Within PBEsol, TlLuSe₂ (R3̄m, no. 166) (remark: without LO-TO splitting) is found to have a highest phonon wavenumber at q = 0 (without LO–TO splitting) of 165 cm⁻¹.

Within HSE06, AuRbCsF₆ (Cm, no. 8) (+3% biaxial strain in the (010) plane) is found to have a calculated electronic band gap of 0.00 eV.

MgLiNaS₂ (P3m1, no. 156) was studied in PBEsol, where its E_f equals -1.34 eV/atom.

Within r²SCAN, RbAlAsH (P3m1) is found to have an average electron effective mass of 0.20 m_0.

LaSr₂SbO₆ (C2/m, no. 12) was studied in HSE06, where its mean atomic volume equals 15.1 Å3/atom.

aluminum nitride (AlN) was studied in AFQMC, where its energy of cohesion equals 5.853 eV/atom. Experiment gives AlN (P63mc) a cohesive energy of 263.6 kcal/mol, or 5.715 eV per atom.

PtZrHfSe₆ (P3m1, no. 156) (-0.5% biaxial strain in the (0001) plane) was studied in optPBE-vdW, where its elastic strain energy equals 0.569 meV per atom and its mean in-plane stress (negative in compression) equals -0.692 GPa.

Within r²SCAN, normal spinel magnesium aluminate (-2.4% biaxial strain in the (111) plane) is found to have a mean atomic volume of 9.1 Å3/atom. In the lab, unstrained MgAl2O4 (Fd-3m) shows a volume of 9.42 Å³/atom (diffraction).

MgTaN2 (R-3m) was studied in PBEsol+SOC, where its average DOS within approximately ±0.2 eV of the Fermi level equals 0.270 states/eV per atom and its average vF equals 6.481 10⁵ m/s.

Within PBEsol, Zn₄HfAl (P6/mmm, no. 191) (remark: without LO-TO splitting) is found to have a highest phonon wavenumber at q = 0 (without LO–TO splitting) of 289 cm⁻¹.

Ni₄PdSr (P6̄m2, no. 187) was studied in optB88-vdW, where its net magnetic moment μ equals 0.31 μB per atom.

ordered W₀.₅Mo₁.₅Ta (Cmm2, no. 35) was studied in r²SCAN, where its E_f equals -0.04 eV/atom.